First-principles data

- monoclinic barium calcium magnesium arsenide BaCaMg₄As₄ [P2/m], (001) biaxial strain, ε = -2.4%: DFT-PBEsol a-axis length 7.201 Å, b 4.299 Å, lattice constant c 7.743 Å, crystallographic density Dx 3.979 g cm⁻³, ⟨dNN⟩ 2.729 Å, shortest Ba–neighbor distance in the first coordination shell 3.178 Å
- rhombohedral cadmium mercury sulfide CdHgS₂ [R3m], (0001) biaxial strain, ε = -2.4%: HSE06@PBE calculated smallest direct gap 1.020 eV
- B11 ZrAg [P4/nmm]: PET-OMat-S (machine-learned potential) arithmetic mean of the Voigt and Reuss shear moduli 45.06 GPa, polycrystalline Young's modulus (Hill) 117.4 GPa, single-crystal elastic constant C11 132.3 GPa, single-crystal elastic constant C12 83.43 GPa, single-crystal elastic constant C13 81.23 GPa, single-crystal elastic constant C33 134.6 GPa
- orthorhombic barium strontium zirconium oxide BaSr₂Zr₃O₉ [Cmmm]: DFT-PBE (remark: doubtful) directional harmonic mean hole mass ⟨1/mh*⟩⁻¹ 1.270 m₀
- LaLuAl2O6 [Fm-3m]: DFT-r2SCAN calculated electronic band gap 3.80 eV
- rhombohedral In₂PAs [R3m]: PET-OMat-S+D3(BJ) (machine-learned potential) single-crystal elastic constant C44 24.20 GPa, Poisson's ratio νH in the Hill approximation 0.295, empirically estimated Vickers hardness 4.211 GPa, longitudinal sound velocity vl (polycrystalline) 4.312 km s⁻¹, transverse sound velocity vt of the polycrystalline aggregate 2.327 km s⁻¹, Debye temperature derived from elastic moduli 257.6 K
- cubic PbSnHfTiO₆ [F4̄3m]: MACE-MPA-0 (machine-learned potential) volume per atom 13.3 Å3/atom
- 3C-SiC [F-43m], +0.75% biaxial strain in the (110) plane: DFT-PBE low-frequency dielectric constant 10.4 [experiment: unstrained SiC (3C, F-43m): static permittivity 9.7 (298 K)]
- cubic Sn₃SiC₄ [P4̄3m]: DFT-HSE06 calculated electronic band gap 2.41 eV
- cubic NiSe (nickel monoselenide) [Fm3̄m], (001) biaxial strain, ε = +1.5%: DFT-PBE D(E) averaged from about 0.2 eV below to about 0.2 eV above EF 0.806 states/eV per atom, Fermi velocity averaged over the Fermi surface 6.522 10⁵ m/s, strain energy Es 5.331 meV per atom, mean in-plane normal stress in the tension-positive convention 3.299 GPa
- trigonal sodium gold nickel phosphide NaAu₂Ni₂P₄ [P3̄m1]: DFT (LDA) E_form -0.10 eV/atom
- InBP2 [R3m]: DFT-r2SCAN (remark: doubtful: so small a gap may close between the k-points) calculated electronic band gap 0.05 eV
- hexagonal sodium niobium oxide NaNbO₂ [P6₃/mmc]: PET-OMAD-S (machine-learned potential) arithmetic mean of the Voigt and Reuss shear moduli 92.66 GPa, polycrystalline Young's modulus (Hill) 230.1 GPa, single-crystal elastic constant C11 332.7 GPa, single-crystal elastic constant C12 113.8 GPa, single-crystal elastic constant C13 66.01 GPa, single-crystal elastic constant C33 219.9 GPa
- tetragonal RhPt intermetallic [P4/mmm], (110) biaxial strain, ε = +0.8%: optB88-vdW D(E) averaged from about 0.2 eV below to about 0.2 eV above EF 1.911 states/eV per atom, strain energy Es 2.101 meV per atom, mean in-plane normal stress in the tension-positive convention 2.373 GPa
- Nb2CN [Cmmm], +1.5% shear strain between [010] and [001]: DFT-PBE D(E) averaged from about 0.4 eV below to about 0.4 eV above EF 0.398 states/eV per atom
- orthorhombic In₃GaPAs₃ [Pmm2], (001) biaxial strain, ε = -1%: DFT-r2SCAN calculated electronic band gap 0.47 eV
- rhombohedral LiNO₃ (lithium nitrate) [R3̄c]: HSE06@PBE calculated smallest direct gap 5.602 eV
- CsCl-type PdMg [Pm-3m]: DFT-r2SCAN D(E) averaged from about 0.2 eV below to about 0.2 eV above EF 0.412 states/eV per atom
- WMoS2Te2 [Pm]: PBE+D3(BJ) volume per atom 21.4 Å3/atom
- rhombohedral Ga₅As₄Sb [R3m], +1.2% uniaxial deformation along [0001]: GFN1-xTB (tight binding) volume per atom 25.2 Å3/atom
- cubic BaSrHfZrO₆ [F4̄3m]: DFT-r2SCAN volume per atom 14.4 Å3/atom
- FeCo2Ga [Cmmm], +1% biaxial strain in the (001) plane: DFT-PBEsol volume per atom 11.5 Å3/atom [experiment: unstrained FeCo2Ga (Fm-3m): volume 11.80 Å³/atom (diffraction)]
- NbMo3N4 [C2/m], +1% biaxial strain in the (010) plane: DFT-PBE D(E) averaged from about 0.4 eV below to about 0.4 eV above EF 0.455 states/eV per atom, strain energy Es 4.365 meV per atom, mean in-plane normal stress in the tension-positive convention 6.784 GPa
- trigonal InGa₂PAs₂ [P3m1]: PET-OMat-S (machine-learned potential) volume per atom 24.7 Å3/atom